[PBE0] Al4Se3S (P3m1): calculated direct band gap = 3.800 eV
[HSE06@PBE] wurtzite-stannite silver zinc tin sulfide: calculated direct band gap = 1.384 eV
[PBEsol] Cl5ILi6 (Cmmm, orthorhombic): calculated direct band gap = 5.460 eV
[HSE06@PBE] tungsten diselenide (R3m, rhombohedral), at the lattice parameters of WS2: calculated direct band gap = 2.127 eV; vs measured: unstrained WSe2 (2H, P63/mmc): smallest direct gap = 1.71 eV (77 K, A exciton transition energy, exciton binding not added)
[LDA] BaCaTi2O6 (P4/mmm), +3% biaxial strain in the (001) plane, other dimensions held: calculated direct band gap = 1.894 eV
[PBE0] ScGaAl2N4 (P-42m), +0.75% shear strain between [001] and [100]: calculated direct band gap = 5.461 eV
[PBE+D3(BJ)] indium monotelluride (C2/m, monoclinic), biaxial ε∥ = -0.75%, (001) plane (remark: doubtful: the gap is so narrow that the bands may be crossed or inverted): calculated direct band gap = 0.223 eV; vs measured: unstrained InTe (I4/mcm): band gap = 0.22 eV (polycrystal, optical absorption)
[HSE06] Sc2Se7Ti2 (C2/m, monoclinic): calculated direct band gap = 0.929 eV
[PBE0@PBE] As4S3Se3, two-dimensional structure, uniaxial strain of +2% parallel to the shortest primitive vector: calculated direct band gap = 3.530 eV
[HSE06] niobium pentachloride (I4/m, tetragonal): calculated direct band gap = 2.781 eV; vs measured: NbCl5 (C2/m): band gap = 2.7 eV
[PBEsol0] GaInO3 (R32, rhombohedral): calculated direct band gap = 4.066 eV; vs measured: GaInO3 (β-Ga2O3 type, C2/m): band gap = 3.3 eV (approximate)
[HSE06@PBE] Zn4Te3S (Cm), +3% uniaxial strain along [010]: calculated direct band gap = 1.403 eV
[PW91] ClCu3S3Te (R3m, rhombohedral): calculated direct band gap = 0.952 eV
[PBEsol] GePbSSe (Pmc2_1, orthorhombic), biaxial ε∥ = -1.5%, (010) plane: calculated direct band gap = 0.958 eV
[HSE06] AlAsInSb (Pmm2, orthorhombic), biaxial ε∥ = +1%, (001) plane: calculated direct band gap = 0.584 eV
[LDA] KLiSe2 (P6_3/mmc, hexagonal): calculated direct band gap = 0.821 eV